{"compound": "CrOBr", "system": "nanosheet", "method": "LDA", "magnetic moment [Bohr magnetons per atom]": 1.00}
{"compound": "Cr₂ZrN₃", "space_group": "Immm, #71", "method": "r²SCAN+rVV10", "magnetic moment [Bohr magnetons per atom]": 0.90}
{"compound": "Fe2Co5", "space_group": "I4/mmm", "system": "-1% biaxial strain in the (001) plane", "method": "LDA", "remark": "doubtful", "magnetic moment [Bohr magnetons per atom]": 0.28}
{"compound": "VO", "space_group": "I4/mmm", "system": "+1.8% shear strain between [110] and [001]", "method": "GGA-PBE", "magnetic moment [Bohr magnetons per atom]": 0.00}
{"compound": "Fe₄TiY", "space_group": "F4̄3m, #216", "system": "at the lattice parameters of YHfFe₄", "method": "LDA", "remark": "doubtful", "magnetic moment [Bohr magnetons per atom]": 0.95}
{"compound": "Ga₂CoMn₂Eu", "space_group": "P6/mmm, #191", "method": "PBE+U", "magnetic moment [Bohr magnetons per atom]": 0.04}
{"compound": "AlMn₂B₂ MAB phase", "space_group": "Cmmm, #65", "method": "GGA-PBE", "magnetic moment [Bohr magnetons per atom]": 0.11}
{"compound": "GdCsGeS₄", "space_group": "P2₁2₁2₁, #19", "method": "PBE+U", "magnetic moment [Bohr magnetons per atom]": 1.00}
{"compound": "NiCoRh₅B₃", "space_group": "Cm, #8", "method": "GGA-PBE", "magnetic moment [Bohr magnetons per atom]": 0.22}
{"compound": "CdV₃N", "space_group": "Pm3̄m, #221", "method": "GGA-PBE", "remark": "doubtful", "magnetic moment [Bohr magnetons per atom]": 0.26}
{"compound": "L10 NiFe", "space_group": "P4/mmm", "method": "GGA-PBEsol", "magnetic moment [Bohr magnetons per atom]": 1.58, "experiment": "Fe0.5Ni0.5 (alloy, Fm-3m): saturation moment per atom = 1.65 μB (magnetisation)"}
{"compound": "NiPt₃Fe₂", "space_group": "P2/m, #10", "system": "sheared by +1.5% between the [001] and [010] axes", "method": "GGA-PBE", "magnetic moment [Bohr magnetons per atom]": 1.30}